DFT results

[r2SCAN+U] MnScO3 (R-3): average volume per atom = 11.1 A^3/atom
[r2SCANh] CsLuO2 (I-42d): average volume per atom = 22.6 A^3/atom
[HSE06] LuTaO4 (P2_12_12): average volume per atom = 12.6 A^3/atom [experimental value: LuTaO4 (P2/c): volume = 11.92 Å³/atom (diffraction)]
[PBE] LiLa2AuO6 (P2_1/c): average volume per atom = 13.0 A^3/atom
[r2SCAN+rVV10] Li2Mo2N3S (P3m1): average volume per atom = 10.7 A^3/atom
[PBEsol] Ca4Ag4Al (I4/mmm): average volume per atom = 25.5 A^3/atom
[r2SCAN] Sb6O13 (C2): average volume per atom = 14.7 A^3/atom
[PBE] BaHo2PdO5 (P4/mbm): average volume per atom = 14.0 A^3/atom [experimental value: volume = 13.84 Å³/atom (diffraction)]
[HSEsol] SrCd2P2 (P-3m1): average volume per atom = 23.2 A^3/atom
[r2SCAN] LiFePt2 (P4/mmm): average volume per atom = 13.5 A^3/atom
[r2SCAN] MoAlB4 (P6/mmm): average volume per atom = 8.6 A^3/atom
[r2SCAN] Ag2AlSiO4 (P1): average volume per atom = 13.9 A^3/atom
[r2SCAN+U+rVV10] V2O3 (C2/c): average volume per atom = 10.1 A^3/atom [experimental value: volume = 10.01 Å³/atom (diffraction)]
[r2SCAN+rVV10] TaW2As (P4/nmm): average volume per atom = 16.4 A^3/atom
[HSE06] kesterite-type Cu2ZnGeS4: average volume per atom = 18.9 A^3/atom
[r2SCAN+rVV10] NaMgSb (F-43m): average volume per atom = 27.5 A^3/atom [experimental value: NaMgSb (P4/nmm): volume = 27.57 Å³/atom (diffraction)]